| compound | symmetry | system | theory | remark | result | experiment |
|---|---|---|---|---|---|---|
| Rb<sub>2</sub>O<sub>6</sub>BrCl | Cm | - | DFT (PBEsol) | - | electron effective mass m* 0.84 m₀ | - |
| Al<sub>3</sub>PAs<sub>2</sub> | I-4m2 | - | DFT-LDA | - | bulk modulus 79 GPa | - |
| KTi2TaO6 | P4mm | at 10 GPa | DFT (PBE) | not the ground state | volume per atom 11.9 Å³/atom | - |
| HfNbO4 | Pmmn, no. 59 | +1.5% (001) biaxial strain | DFT (PBE) | doubtful | strain energy 8.449 meV/atom | - |
| TiNiGeV | Pmn2<sub>1</sub> | - | PET-OMat-S (machine-learned potential) | - | volume per atom 13.9 Å³/atom | - |
| beta-Cu<sub>2</sub>BaS<sub>2</sub> | - | +1% axial strain in the [100] direction | DFT (PBEsol) | - | strain energy 0.648 meV/atom; stress along the uniaxial loading direction (positive for tension) 1.223 GPa | - |
| beta-Si<sub>3</sub>N<sub>4</sub> | P6<sub>3</sub>/m | - | PBEsol+D3 | - | volume per atom 10.5 Å³/atom | volume 10.40 Å³/atom (295 K, diffraction) |
| TiSi<sub>3</sub>C<sub>4</sub> | P3m1 | - | DFT-LDA | - | lowest zone-center optical phonon frequency (negative if imaginary) 122.1 cm^-1 | - |